When orthorhombic Pr₄TmPb₃Ge (Cmc2₁) is calculated with isotropic Eliashberg theory in r2SCAN, the superconducting temperature by isotropic Eliashberg theory in r2SCAN is 0.2 K.
When tetragonal ScTc₂ (I4/mmm) is calculated with isotropic Eliashberg theory in r2SCAN, the superconducting temperature by isotropic Eliashberg theory in r2SCAN is 0.0 K. In experiments on ScTc2 (P63/mmc), the superconducting temperature is 10.9 K.
We ran isotropic Eliashberg theory in r2SCAN on rhombohedral LiMo₄N₅ (R3m) and found that its superconducting temperature by isotropic Eliashberg theory in r2SCAN is 27.6 K.
We ran isotropic Eliashberg theory in r2SCAN on NbPtGe (Pnma) and found that its superconducting temperature by isotropic Eliashberg theory in r2SCAN is 6.4 K.
When rhombohedral CaLa₂Si₂S₂ (R3̄m) is calculated with isotropic Eliashberg theory in r2SCAN, the superconducting temperature by isotropic Eliashberg theory in r2SCAN is 1.1 K.
We ran isotropic Eliashberg theory in r2SCAN on ScTi6B4N5 (R3m) and found that its superconducting temperature by isotropic Eliashberg theory in r2SCAN is 2.5 K.
We ran isotropic Eliashberg theory in r2SCAN on tetragonal HoRh₄B₄ (P4₂/nmc) and found that its superconducting temperature by isotropic Eliashberg theory in r2SCAN is 13.5 K. In the lab, HoRh4B4 (B4LuRh4 type, Ccce) shows a superconducting temperature of 1.4 K.
We ran isotropic Eliashberg theory in r2SCAN on B2 LaMg (Pm3̄m) and found that its superconducting temperature by isotropic Eliashberg theory in r2SCAN is 1.7 K.